Computed values

Crystal, Symmetry, Case, Functional, Remark, Highest-frequency Γ mode without LO–TO splitting [cm^-1], lab value
Ga₂PAs, P3m1, using the In₂PAs cell parameters, DFT (PBEsol), without LO-TO splitting, 263, -
Pb₅Zr₃Hf₂O₁₅, R3m, -, MACE-MPA-0 (machine-learned potential), without LO-TO splitting, 747, -
VC (vanadium carbide), Fm3̄m, using the TaC cell parameters, DFT (PBE), without LO-TO splitting, 289, -
PbFCl-type BaFI, -, -, DFT (r2SCAN), without LO-TO splitting, 248, -
AgInSn, F4̄3m, -, DFT (PBEsol), without LO-TO splitting, 132, -
InAlAsSb, R3m, -, SevenNet-0 (machine-learned potential), without LO-TO splitting, 300, -
SrAl₂TiO₆, P4/mmm, -, rigid-ion Morse (force field), without LO-TO splitting, 858, -
Ta₃Nb₂C₅, R3̄m, -, PET-OMat-S (machine-learned potential), without LO-TO splitting, 637, -
La₂SSe₂, P6̄m2, "(101̄0)-plane biaxial strain: +2.4%, cell clamped out of plane", PET-MAD-S 1.6+D3(BJ) (machine-learned potential), without LO-TO splitting, 298, -
CdTe (cadmium telluride), -, using the HgTe cell parameters, PET-OMat-S+D3(BJ) (machine-learned potential), without LO-TO splitting, 136, unstrained CdTe (F-43m): highest zone-centre phonon 141 cm⁻¹ (Raman scattering)
TiLuAl₂O₆, P4/mmm, -, SevenNet-0 (machine-learned potential), without LO-TO splitting, 914, -
SiGe, Pmna, +1.5% shear deformation between [100] and [010], MACE-MPA-0 (machine-learned potential), without LO-TO splitting, 419, "Si0.5Ge0.5 (diamond-type random alloy, Fd-3m): highest zone-centre phonon 490 cm⁻¹ (film, 300 K, Raman scattering)"
AuCrO2, R-3m, on the lattice of AgCrO2, DFT (PBEsol), without LO-TO splitting, 606, -
NbNiSi, F-43m, -, DFT (r2SCAN), without LO-TO splitting, 302, -
MoSTe, R3m, -, r2SCAN+D3(BJ), without LO-TO splitting, 417, -
CsCl-type cobalt aluminide, -, P = 6 GPa, rSCAN, without LO-TO splitting, 363, -
TiTaN₂, I4₁/amd, -, PET-OMAD-S (machine-learned potential), without LO-TO splitting, 582, -
Li2TaNbO6, Fm-3m, -, MACE-MPA-0 (machine-learned potential), without LO-TO splitting, 957, -
RuPt2NiGe4, Pm, -, PET-OMat-S (machine-learned potential), without LO-TO splitting, 261, -
HfSiC₂, P4̄m2, -, SevenNet-l3i5 (machine-learned potential), doubtful: it relaxed to a cell whose proportions differ from the given one's by over 8%; without LO-TO splitting, 695, -
hcp zirconium, -, +2% axial strain along [112̄0] at fixed cross-section, PET-OMat-S (machine-learned potential), without LO-TO splitting, 135, -
Cr₂Tl, I4/mmm, uniaxially strained by +1% along [001], SevenNet-0 (machine-learned potential), without LO-TO splitting, 196, -
BiSbTe₃, -, freestanding sheet, DFT (PBEsol), without LO-TO splitting, 170, -
rock-salt scandium nitride, -, -, DFT (PBEsol), without LO-TO splitting, 304, "ScN (Fm-3m): highest zone-centre phonon 340.7 cm⁻¹ (film, spectroscopic ellipsometry)"
Ru₅GeSi₂, P2/m, -, MACE-MPA-0 (machine-learned potential), without LO-TO splitting, 356, -
PbTi₂HfS₆, P4/mmm, -, PET-OMAD-S (machine-learned potential), without LO-TO splitting, 423, -
CdI2-type tin diselenide, -, -, rev-vdW-DF2, without LO-TO splitting, 236, -
fluorite-type cobalt disilicide, Fm3̄m, (001) plane strained biaxially by -1.6%, DFT (r2SCAN), without LO-TO splitting, 360, -
CdHgSe2, P-4m2, -, Stillinger-Weber (force field), without LO-TO splitting, 243, -
Sc₅AlN₆, P2/m, -, SevenNet-l3i5+D3(BJ) (machine-learned potential), without LO-TO splitting, 736, -
HgZnTe₂, P3m1, -, SevenNet-l3i5 (machine-learned potential), without LO-TO splitting, 149, -
Hg2STe, P3m1, "+1% biaxial strain in the (0001) plane, other dimensions held", Stillinger-Weber (force field), without LO-TO splitting, 322, -